Na1 Nd1 O2 [R-3m] by r2SCAN → volume 15 Å³/atom
Bi1 N27 Sc18 Y8 [P-3m1] by r2SCANh → calculated band gap 1.1 eV
Hf2 N4 Zr3 [C2/m], (301) surface plane by r2SCAN → work function 2.7 eV
F1 Nb1 O4 Zr1 [Cc] by HSE06 → calculated least direct gap 4.80 eV, calculated band gap with spin-orbit coupling 4.74 eV
In1 La3 O6 [Cmc21] by r2SCANh → calculated band gap 4.1 eV
zinc fluorogermanate [R-3] by r2SCAN+U, scaled to measurement → energy of Mn²⁺'s emission from r2SCAN+U 2.23 eV
Sc3InS6 [I41/amd] by r2SCAN → net moment 0.0 μB/atom
CoO2 [I4/m] by HSE06 → calculated band gap 1.8 eV
In4 Sb3 Se1 [I-42m], (103) surface plane by r2SCAN+rVV10 → surface energy 0.5 J/m2
Cs2O2 [Immm] by r2SCAN → volume 26 Å³/atom; vs experiment: volume = 26.11 Å³/atom (diffraction)
Mn2 Na1 O4 [P-1] by r2SCAN+U → net moment 0.0 μB/atom
sodium monosilicide [C2/c], (100) surface plane by r2SCAN+rVV10 → semilocal electron affinity 1.84 eV, semilocal ionisation energy 3.25 eV
Ho3 Sr2 Te6 [C2/m] by r2SCAN → volume 35 Å³/atom
Al2 S2 Se1 [I41md] by r2SCAN → volume 25 Å³/atom
Co5 Sn7 [I4mm] by r2SCAN → net moment 0.0 μB/atom
S1 Sb2 [P21/m] by r2SCAN+D4 → volume 32 Å³/atom